Within PBEsol, Eu2PtAu (Fm-3m) is found to have an a-axis lattice constant of 7.150 Å, a mass density of 12.65 g/cm3, a mean nearest-neighbour (NN) spacing of 3.096 Å, a minimum first-shell distance around Au of 3.096 Å and a maximum first-shell Au–neighbour separation r_max of 3.096 Å.
ZrTi3O8 (Immm) (+2% biaxial strain parallel to (001), zero out-of-plane strain) was studied in rigid-ion Morse (force field), where its E_strained − E_unstrained equals 16.00 meV/atom and its average in-plane stress (tensile positive) equals 10.97 GPa.
Within RPBE, NiAs2O6 (P-31m) is found to have a heat of formation of -0.85 eV atom⁻¹.
In the lab, CaZrO3 (Pnma) shows a formation enthalpy of -1767 kJ/mol (298 K, Kubaschewski's thermochemical tables). Within vdW-DF-cx, CaZrO3 (R-3) (remark: doubtful: it includes the strain energy of another functional's geometry) is found to have a heat of formation of -3.54 eV atom⁻¹.
Within PBEsol, Be2Zn3S3Se2 (R3m) is found to have a mass density of 4.231 g/cm3, a mean nearest-neighbour (NN) spacing of 2.261 Å, an a-axis lattice constant of 3.720 Å, a length of lattice vector c of 46.01 Å and an average Be-site bond length (4 nearest neighbors) of 2.240 Å.
PtBi (P63/mmc) (on the lattice of MnBi) was studied in r2SCAN (remark: without LO-TO splitting), where its top zone-centre optical mode equals 103 cm-1.
Mg3Zn5S7Se (P3m1) (+1% biaxial strain in the (11-20) plane) was studied in PBE+D4, where its calculated minimum direct energy gap equals 1.600 eV.
BaPbTiSnO6 (P42/mmc) (uniaxial [001] strain of -2.4%) was studied in PBE, where its E_strained − E_unstrained equals 5.646 meV/atom and its axial stress under uniaxial loading (tensile positive) equals -5.605 GPa.